Calculated properties

DFT (PBEsol) predicts that O4 Ta1 Ti1 (P-421m, #113) ((001) biaxial strain, ε = -1.5%) has an electronic density of states near the Fermi level (within about 0.4 eV) of 0.525 states/eV per atom, a spin polarisation near the Fermi level of 44.68 %, a maximum site-projected spin moment of 0.536 Bohr magnetons, a strain energy of 6.131 meV/atom and a ⟨σ_∥⟩ (tension positive) of -5.664 GPa. PET-OMat-S+D3(BJ) (machine-learned potential) gives Ga2 In1 N3 (P-3m1, #164) (uniaxial [11-20] strain of +2%) a strain energy of 3.680 meV/atom and a uniaxial stress (+ tensile, − compressive) of 5.240 GPa. DFT (PBEsol) gives a sheet of PtS2 (+2% biaxial strain in its plane) a CBM effective mass of 0.39 m_0. DFT (PBE) predicts that RbBr3 (I4/mmm) has an E_f of -0.77 eV per atom. Experimentally, RbBr3 (Pnma) has a formation enthalpy of -100 kcal/mol (298 K). r2SCAN+rVV10 predicts that AlB3N2P2 (P3m1) has a cell volume per atom of 11.5 A^3/atom. PBE+rVV10L gives GaN (P63/mmc) a cell volume per atom of 16.0 A^3/atom. As measured, GaN (P63mc) has a volume of 11.52 Å³/atom (diffraction). DFT (r2SCAN) gives La3Ti2N3O4 (I-4m2) (-1.5% uniaxial strain along [001]) a CBM effective mass of 0.48 m_0. PBE+U gives C1 Eu6 Mg23 (Fm-3m, #225) a unit-cell edge length a of 14.71 angstrom. optB88-vdW gives HfTiO4 (hafnium titanate) (Pmn21, #31) a hole eff. mass (directional harmonic avg.) of 2.058 m_0. r2SCAN+rVV10 predicts that Al1 P3 Sc2 (P-6m2, #187) (pressurized to 10 GPa) has an electronic density of states near the Fermi level (within about 0.2 eV) of 0.161 states/eV per atom. B3LYP predicts that cubic CaTiO3 (Pm-3m) has a calculated direct band gap of 4.227 eV. Experiment gives CaTiO3 (orthorhombic perovskite, Pnma) a smallest direct gap of 3.5 eV (Gamma-Gamma, approximate). DFT (r2SCAN) gives Al4P3As (Amm2) a cell volume per atom of 21.1 A^3/atom. hybrid DFT (HSE06) gives PbFCl-type SrFBr (uniaxial [110] strain of -2%) a calculated electronic band gap of 6.31 eV. DFT (LDA) gives NiCu3 (Pm-3m) (on the lattice of PtCu3) a frequency of the lowest Γ-point optical mode (negative values denote imaginary frequencies) of 149.8 cm⁻¹. DFT (r2SCAN) gives beta-silicon nitride (P63/m, #176) a calculated direct band gap of 5.140 eV. Measurements on Si3N4 (γ, spinel, Fd-3m) find a band gap of 5.05 eV. DFT (PBE) gives Ga2 Mg1 Sb2 (R-3m, #166) a density of 5.019 g/cc, a mean nearest-neighbour (NN) spacing of 2.710 angstrom, a unit-cell edge length a of 4.271 angstrom, a c lattice constant of 25.58 angstrom and a ⟨d⟩ from the Sb site to its 6 NNs of 2.903 angstrom. DFT (PBE) gives wurtzite silicon carbide (ε_biax = +1.5% in the (0001) plane, all other strains zero) a hole eff. mass (directional harmonic avg.) of 0.589 m_0, a strain energy of 8.392 meV/atom and a ⟨σ_∥⟩ (tension positive) of 8.290 GPa. Measurements on SiC (6H, P63mc) find a hole mass of 1 m_e (p-type, Hall measurements). PBE+D3(BJ) gives Ga1 In1 Se2 Te1 (R3m, #160) a N(E_F) of 0.299 states/eV per atom. MACE-MPA-0 (machine-learned potential) gives Hf1 Nb1 O6 Pb2 (P4/mmm, #123) ((110) biaxial strain, ε = +1.2%) a cell volume per atom of 14.3 A^3/atom. PET-OMat-S (machine-learned potential) predicts that C2 Nb1 V1 (P-6, #174) has a G_H of 94.93 GPa, an E_Hill of 250.9 GPa, a c11 of 319.5 GPa, a c12 of 197.6 GPa, a c13 of 140.9 GPa and a c33 of 533.5 GPa. DFT (PBEsol) gives fcc copper an electronic density of states near the Fermi level (within about 0.2 eV) of 0.298 states/eV per atom, a ⟨v_F⟩ of 10.87 10⁵ m/s, a G_H of 61.57 GPa, an E_Hill of 164.8 GPa, a c11 of 212.0 GPa and a c12 of 149.1 GPa. Measurements on it find a shear modulus of 46 GPa (298 K, annealed), a Young's modulus of 117 GPa (fcc), a C11 of 168 GPa (fcc, single crystal, 298 K) and a C12 of 123.9 GPa (single crystal, 298 K). DFT (PBEsol) predicts that Al1 In1 N4 Sc2 (I-4m2, #119) (ε_biax = +1.6% in the (100) plane, all other strains zero) has a mean nearest-neighbour (NN) spacing of 2.154 angstrom, a shortest In–X distance (X in the first shell) of 2.244 angstrom and a largest In–ligand distance in the first coordination shell of 2.280 angstrom. DFT (PBEsol) predicts that Hf2 Nb1 O8 Zr1 (Amm2, #38) (+1.5% shear deformation between [001] and [010]) has a mean nearest-neighbour (NN) spacing of 2.051 angstrom, a shortest Hf–X distance (X in the first shell) of 2.045 angstrom and a largest Hf–ligand distance in the first coordination shell of 2.459 angstrom. HSEsol gives C4 Ge1 Si3 (P3m1, #156) (at the lattice parameters of PbSi3C4) a calculated electronic band gap of 2.78 eV. DFT (PBEsol) predicts that In1 Pd4 (P-6m2, #187) has an electronic density of states near the Fermi level (within about 0.2 eV) of 1.219 states/eV per atom. MEAM (force field) gives wurtzite AlN (P63mc) (+0.5% biaxial strain in the (10-10) plane) a cell volume per atom of 10.5 A^3/atom. In experiments on unstrained AlN (P63mc), the volume is 10.43 Å³/atom (diffraction). DFT (PBEsol) predicts that C3 Si2 Sn1 (P63mc, #186) has a CBM effective mass of 0.55 m_0. DFT (PBEsol) gives TiSiC2 (P3m1) a G_H of 80.43 GPa, an E_Hill of 211.8 GPa, a c11 of 345.4 GPa, a c12 of 114.5 GPa and a c13 of 112.7 GPa. DFT (PBEsol) gives InAgSe (Pmmm) (at 15 GPa) a cell volume per atom of 21.6 A^3/atom. PBE+D3 predicts that orthorhombic ZnGeN2 (Pna21) (+1% biaxial strain in the (001) plane) has a cell volume per atom of 11.9 A^3/atom. Experiment gives unstrained ZnGeN2 (Pna21) a volume of 11.40 Å³/atom (diffraction). WC predicts that Al1 Co4 Ni2 Pt1 (R-3m, #166) has an electronic density of states near the Fermi level (within about 0.2 eV) of 1.368 states/eV per atom, a spin polarisation near the Fermi level of -67.47 % and a maximum site-projected spin moment of 1.402 Bohr magnetons. DFT (r2SCAN) gives Ga5 In1 Sb6 (P3m1, #156) a density of 5.525 g/cc, a mean nearest-neighbour (NN) spacing of 2.665 angstrom, a unit-cell edge length a of 4.389 angstrom, a c lattice constant of 21.51 angstrom and a ⟨d⟩ from the Sb site to its 4 NNs of 2.689 angstrom.